crystal & symmetry & system & theory & result & expt. \\
\hline
Ag2Cu4O7F & P1 & middle pair & r2SCAN+rVV10 & density of states within about 0.4 eV of the Fermi level 0.434 states/eV per atom; interaction energy of the pair (negative for attraction) -0.071 eV & - \\
S3 Sc1 U1 & Cmcm, #63 & Sb incorporated on the S sublattice (Sb(S)) (site 1 of 2), 5.56% Sb & PBEsol+SOC & density of states within about 0.4 eV of the Fermi level 1.089 states/eV per atom; net spin moment of the cell 11.75 μB; largest spin moment on one atom 1.893 μB; largest orbital moment on one atom, in size 2.751 μB & - \\
(100) Au2 Pb1 Y2 surface & P42/mnm, #136 & 4.0 Å film & GGA-PBEsol & density of states within about 0.4 eV of the Fermi level 0.746 states/eV per atom & - \\
TiAl3-type VPd3 & - & - & OFR2 & density of states within about 0.4 eV of the Fermi level 0.866 states/eV per atom; spin polarisation near the Fermi level 35.25 %; largest spin moment on one atom 0.865 μB & - \\
LaPt4Ag & F-43m & Au substituting for Ag, 1 in 4 & HSE06 & density of states within about 0.4 eV of the Fermi level 0.462 states/eV per atom & - \\
L10 CoPt & P4/mmm & - & BLYP & density of states within about 0.4 eV of the Fermi level 1.193 states/eV per atom; spin polarisation near the Fermi level -56.96 %; largest spin moment on one atom 1.828 μB & ordered moment = 1.7 μB (for Co, on a powder) \\
Ge1 Ti2 & P4/nmm, #129 & Hf incorporated on the Ti sublattice (Hf(Ti)) (5-fold site), 1 in 16 & AM05 & density of states within about 0.4 eV of the Fermi level 0.867 states/eV per atom & - \\
Ag1 Al4 Au3 La2 & C222, #21 & Pb incorporated on the Al sublattice (Pb(Al)) (site 2 of 3), 1 in 12 & BEEF-vdW & density of states within about 0.4 eV of the Fermi level 0.548 states/eV per atom & - \\